DFT results

[r2SCAN+rVV10] AgMgGaSe3 (silver magnesium gallium selenide) (Cm, No. 8): lattice thermal conductivity κa at 300 K from r2SCAN BTE calculations = 1.20 W/m·K, κph(300 K) parallel to b from the Peierls–Boltzmann equation at the r²SCAN level = 2.04 W/m·K, c-axis phonon thermal conductivity κph at T = 300 K (Boltzmann transport equation, r²SCAN meta-GGA) = 1.08 W/m·K, Λ50 at 300 K (phonon BTE, r2SCAN) = 13.7 nm, directionally averaged lattice thermal conductivity κl at 300 K for a monoisotopic composition (Peierls–Boltzmann equation, r2SCAN) = 1.49 W/m·K, τ_4ph⁻¹/τ_tot⁻¹ for heat-carrying modes (r2SCAN-BTE, T = 300 K) = 33.0 %
[Boltzmann equation in the hybrid HSE06] BeCu2GeTe4 (I-42m, No. 121), temperature: 300 (remark: k-mesh untested): average lattice thermal conductivity at 300 K from the Boltzmann transport equation (HSE06) = 11.53 W/m·K, min. principal κL (300 K, BTE, HSE06) = 9.11 W/m·K, κL,max/κL,min at 300 K (HSE06, BTE) = 1.40
[DFT-r2SCAN] Os2Al3 (I4/mmm): volume per atom = 14 Å^3/atom
[an optimally tuned hybrid with spin-orbit coupling] Zn(C2H5N5)(CO3) (Pna2_1, No. 33): theoretical energy band gap = 7.5 eV
[Boltzmann equation in r2SCAN] Lu6UO12 (lutetium uranium oxide) (R-3, No. 148): r2SCAN BTE coherent share of κ_lat at 300 K = 8.65 %, max-to-min anisotropy ratio of the phonon thermal conductivity at 300 K from r²SCAN BTE calculations = 1.37, lattice thermal conductivity along the least conductive direction at 300 K (BTE, r2SCAN) = 4.58 W/m·K, average frequency-normalised phonon linewidth at 300 K (Boltzmann transport, r2SCAN) = 2.09 %
[DFT-r2SCAN] AlTa2C MAX phase (P6_3/mmc, No. 194): volume per atom = 14 Å^3/atom
[r2SCAN+U] RaNiS2 (radium nickel sulfide) (Cmcm, No. 63): calculated density = 5.67 g cm⁻³
[DFT-r2SCAN] Nb3Al2N (niobium aluminum nitride) (P4_132, No. 213), (5 2 0) face: electron work function = 3.9 eV
[r2SCAN+D4] Ti3Te2 (titanium telluride) (I4/mmm, No. 139): magnetization M = 0.0 μB per atom
[DFT-r2SCAN] Y2BeO4 (yttrium beryllium oxide) (Pnma, No. 62): maximum over directions of the r2SCAN lattice thermal conductivity (LTC) at 300 K = 5.78 W/m·K
[DFT-r2SCAN] Er4Rh7Ge6 (erbium rhodium germanide) (Im-3m, No. 229): electrical resistivity at 300 K = 48 micro-ohm cm
[DFT-r2SCAN] CsSmMnSe3 (cesium samarium manganese selenide) (Cmcm, No. 63), (1 3 0) face: E_surf = 0.3 J/m²
[DFT-r2SCAN] rubidium ditungstate (P2_1/c, No. 14): calculated density = 6.34 g cm⁻³, energy above the lowest-energy combination of other phases = -19 meV per atom, atomisation energy per atom = 5.78 eV/atom
[Ziman's formula (on r2SCAN's electron-phonon coupling, with PBEsol's spin-orbit correction)] α-tungsten carbide: temperature coefficient of the phonon-limited resistivity at 300 K (r2SCAN, with any spin-orbit correction) = 0.529 % per K
[r2SCAN+rVV10] ordered HgSe0.25S0.75 (Pmn2_1, No. 31): volume per atom = 26 Å^3/atom
[Eliashberg theory (on r2SCAN's linear response, with PBEsol's spin-orbit correction)] Ta3Nb2Ru (Imma): electronic heat capacity coefficient calculated with r2SCAN, after any correction for spin-orbit interaction = 16.84 mJ/(mol K²), anisotropic Migdal–Eliashberg critical temperature Tc (r²SCAN, SOC-corrected where applicable) = 1.2 K, dimensionless e-ph coupling constant = 0.50, isotropic Eliashberg Tc = 1.1 K, clean-limit λL (r2SCAN, SOC-corrected where applicable) = 44 nm, ξ0 (clean limit) = 407 nm
[DFT-r2SCAN] A15 GaNb3, (1 1 1) face: E_surf = 2.0 J/m²
[DFT-r2SCAN] AgZn3InS5 (silver zinc indium sulfide) (P1, No. 1): elastic shear modulus = 26 GPa, E = 69 GPa
[Boltzmann equation in r2SCAN+U, with Gd's mass set to 45] monoclinic MoGd2O6, temperature: 300, grain: 50, mass of: Gd, mass: 45.0: r2SCAN+U BTE mode-averaged phonon linewidth normalized by frequency at 300 K with mass substitution on one element = 2.30 %, interband tunnelling share of the lattice thermal conductivity at 300 K (Boltzmann equation, r²SCAN+U, modified mass for one element) = 23.00 %, relative contribution of four-phonon processes to the scattering of heat-carrying modes at 300 K, from the r²SCAN+U Boltzmann transport equation with the atomic mass of one element modified = 5.0 %, phonon MFP at 50% κL accumulation at 300 K from the r2SCAN+U BTE with the atomic mass of one element modified = 18.4 nm
[DD-r2SCANH with spin-orbit coupling] chalcopyrite magnesium silicon arsenide: theoretical energy band gap = 2.0 eV; vs experiment: band gap 1.83 eV
[DFT-PBEsol] LaB2C2 (P4/mbm, No. 127), (1 1 2) face: electron work function = 2.2 eV
[r2SCAN0, of the electrons alone, at long wavelengths] Hf2TiO6 (hafnium titanium oxide) (P4_2/mnm, No. 136): birefringence = 0.119, refractive index = 2.104
[DFT-HSE06] CuHg2AlS4 (I-4): ΔHf = -0.6 eV/atom
[DFT-r2SCAN] Hf2CBi (P63/mmc): lowest principal value of ρe-ph at 300 K from the r2SCAN functional = 14.46 micro-ohm cm